Simulation summary

With r2SCAN+rVV10, we obtain for chalcopyrite cadmium germanium arsenide [I-42d] a V/N of 24.9 Å3/atom. Calculations on Ti3TaS8 [R-3m] with r2SCAN+rVV10 yield a V/N of 19.8 Å3/atom. Calculations on RbPaCl6 [R-3m] with r2SCAN+rVV10 yield a V/N of 31.0 Å3/atom. Calculations on UTeS [Pnma] with DFT (r2SCAN) yield a V/N of 25.0 Å3/atom. With DFT (r2SCAN), we obtain for Sm2Ru2O7 [Fd-3m] a V/N of 12.4 Å3/atom. With r2SCAN+rVV10, we obtain for CaAl2Si2-type BaMg2As2 [P-3m1] a V/N of 26.7 Å3/atom. With DFT (r2SCAN), we obtain for a random solid solution of Ti0.938Ir0.062O2 [Pbca] a V/N of 10.8 Å3/atom. Calculations on LuCoC [P42/mmc] with DFT (r2SCAN) yield a V/N of 14.2 Å3/atom. With r2SCAN+rVV10, we obtain for a random solid solution of HgSTe (Te content 50%) [P3221] a V/N of 27.7 Å3/atom. With r2SCAN+rVV10, we obtain for a random solid solution of InGaAs (In content 75.6%) [F-43m] a V/N of 26.7 Å3/atom. With DFT (r2SCAN), we obtain for a random solid solution of ZnGe(As0.107P0.893)2 [I-42d] a V/N of 20.2 Å3/atom. With r2SCAN+rVV10, we obtain for Cs2ZnAt4 [P21/m] a V/N of 48.2 Å3/atom. With DFT (r2SCAN), we obtain for orthorhombic perovskite EuNbO3 a V/N of 13.0 Å3/atom. Experiment gives EuNbO3 (Imma) a volume of 12.99 Å³/atom (300 K, diffraction). With r2SCAN+rVV10, we obtain for CdSnSCl2 [Cmcm] a V/N of 24.6 Å3/atom. Calculations on a random solid solution of Ti2Al0.75Sn0.25C [P63/mmc] with DFT (r2SCAN) yield a V/N of 14.1 Å3/atom. Calculations on CuSnF6 [P-1] with DFT (r2SCAN) yield a V/N of 13.1 Å3/atom. Experiment gives CuSnF6 (P-1) a volume of 13.44 Å³/atom (diffraction).